DFT results

r2SCAN+rVV10 run on orthorhombic CoNi₂Zn₂P₂S₂ in Amm2, no. 38 finished: ΔE_f = -0.63 eV/atom
DFT (r2SCAN) run on hieratite (potassium fluorosilicate), (111) surface plane finished: ionization energy = 8.30 eV
r2SCAN+rVV10 run on triclinic ZrVTe₄ in P1̄, no. 2 finished: volume = 29.3 Å³ per atom
r2SCAN+rVV10 run on corundum (aluminum oxide), (0001) surface plane finished: surface formation energy = 2.12 J/m^2; vs experiment: Al2O3 (R-3c): mean surface energy 1 J/m² (from equilibrium with liquid nickel, sessile drop)
DFT (r2SCAN) run on monoclinic Li₄Cu₅O₁₀ in C2/m, no. 12 finished: magnetization M = 0.00 μB per atom
DFT (r2SCAN) run on LaF3 in Pmmn finished: magnetization M = 0.00 μB per atom
r2SCAN+rVV10 run on cubic Ca₃CTe in Pm3̄m, no. 221 finished: magnetization M = 0.00 μB per atom
G₀W₀@r2SCAN run on K2NiF4-type calcium orthogermanate finished: calculated minimum direct gap minus fundamental gap from G0W0, excluding exciton binding = 0.53 eV
DFT (r2SCAN) run on monoclinic Na₂NiSiO₄ in P2/m, no. 10 finished: density = 4.29 g/cm^3, ΔE vs. competing phases = 156 meV per atom, atomization energy per atom = 4.91 eV/atom
r2SCAN+rVV10 run on monoclinic SnGe₂Sb in P2₁/m, no. 11 finished: ΔE_f = 0.03 eV/atom
DFT (r2SCAN) run on hexagonal Ca₃Ni₅ in P6₃/mmc, no. 194 finished: density = 5.12 g/cm^3, ΔE vs. competing phases = 52 meV per atom, atomization energy per atom = 3.76 eV/atom, density of states at the Fermi level = 0.61 per eV per atom
r2SCAN+rVV10 run on orthorhombic MgTaSbO₆ in Pna2₁, no. 33 finished: volume = 11.2 Å³ per atom
the RPA on two polymorphs run on fluorite-type barium chloride finished: RPA correction to the energy relative to the starting structure = 0.0 meV per atom, energy with respect to the starting phase in the random-phase approximation = 0.0 meV per atom, reduction in the energy above the starting structure due to the RPA correction = 0.0 meV per atom
r2SCAN+U run on orthorhombic Ba₂CuO₃ in Immm, no. 71 finished: magnetization M = 0.00 μB per atom
hybrid DFT (HSE06) run on monoclinic MnAlZrO₅ in P2₁/c, no. 14 finished: largest local moment = 3.25 μB, saturation magnetisation μ_0M_s = 0.00 T, energy gain of the FM state over the most stable alternative spin configuration = -35 meV per magnetic atom
DFT (r2SCAN) run on MoRe7Fe4 in R3m finished: elastic shear modulus = 85 GPa, modulus of elasticity in tension = 231 GPa
r2SCAN+rVV10 run on CaCd7Al4As4S8 in R3m finished: calculated energy gap = 1.66 eV
r2SCAN+rVV10 run on triclinic PtSb₄Si₄Te₁₁ in P1, no. 1 finished: bulk modulus K = 25 GPa
r2SCAN+rVV10 run on NiAuNO5 in P-1 (remark: the magnetic order is undecided) finished: magnetization M = 0.16 μB per atom
hybrid DFT (HSE06) run on Y4MnFe3O12 in P21/c finished: average altermagnetic spin splitting (HSE06) = 0.180 eV
DFT (r2SCAN) run on TiGeRuO6 in C2221 (remark: the magnetic order is undecided) finished: largest local moment = 1.06 μB, saturation magnetisation μ_0M_s = 0.00 T, energy gain of the FM state over the most stable alternative spin configuration = -3 meV per magnetic atom
DFT (r2SCAN) run on orthorhombic gallium nitride in Pnma, no. 62, no spin finished: density = 5.35 g/cm^3, atomization energy per atom = 4.30 eV/atom; vs experiment: GaN (P63mc): cohesive energy 206 kcal/mol (four-coordinate structure); GaN (wurtzite, P63mc): density 6.1 g/cm³ (300 K)
r2SCAN+U run on WO2 in C2/c finished: volume = 13.1 Å³ per atom; vs experiment: WO2 (P21/c): volume 11.09 Å³/atom (diffraction)
hybrid DFT (HSE06) run on monoclinic Sc₂Ge₂TeF₁₃ in P2₁/c, no. 14 finished: calculated smallest direct gap = 2.06 eV, bandgap calculated with spin–orbit coupling (SOC) = 1.71 eV
r2SCAN+rVV10 run on triclinic Bi₂SnO₄ in P1, no. 1 finished: density = 8.42 g/cm^3, ΔE vs. competing phases = 71 meV per atom, atomization energy per atom = 4.28 eV/atom
r2SCAN+rVV10 run on rhombohedral sulfur in R3̄, no. 148, (112̄0) surface plane finished: surface formation energy = 0.18 J/m^2
DFT (r2SCAN) run on cubic TaV₂In in Fm3̄m, no. 225 finished: largest local moment = 2.27 μB, saturation magnetisation μ_0M_s = 0.00 T, energy gain of the FM state over the most stable alternative spin configuration = -440 meV per magnetic atom
r2SCAN+rVV10 run on monoclinic FePb₂Sb in P2₁/m, no. 11 finished: ΔE_f = 0.19 eV/atom
PBEsol+DMFT at 600 K with a fixed double counting, paramagnetic run on tetragonal Ni₄Pd₇Zn in P4/mmm, no. 123, double counting: fixed, kelvin: 600 finished: band gap of the paramagnetic state from DMFT = 0.0 eV, mass enhancement m*/m from DFT+DMFT = 2.10, Sommerfeld constant per formula unit calculated within DMFT = 131.5 mJ/(mol K²), largest long-time local moment (z component, paramagnetic DMFT) = 0.60 μB, largest unscreened (instantaneous) local moment along one axis within DMFT = 1.07 μB
r2SCAN+rVV10 run on monoclinic BiInS₂ in P2₁/m, no. 11, (100) surface plane finished: vacuum work function = 4.57 eV
PET-MAD, harmonic, on a structure that the potential relaxed and DFT didn't run on monoclinic BaAl₂ZrO₆ in C2/c, no. 15 finished: wavenumber of the lowest-lying q = 0 optical phonon computed with an ML potential (negative for an unstable mode) = 56 1/cm, ω_max(Γ) (MLIP, no LO-TO splitting) = 849 1/cm, minimum phonon frequency over cell-doubling q-points with a machine-learned interatomic potential (negative values denote imaginary frequencies) = 44 1/cm, wavenumber of the largest imaginary mode from a machine-learned force field (written as negative, 0 if absent) = 0 1/cm, MLIP maximum phonon frequency = 887 1/cm, MLIP-predicted mean phonon wavenumber = 394 1/cm
r2SCAN+rVV10 run on pyrite-type platinum diphosphide in Pa3̄, no. 205 finished: volume = 15.5 Å³ per atom; vs experiment: volume 15.40 Å³/atom (diffraction)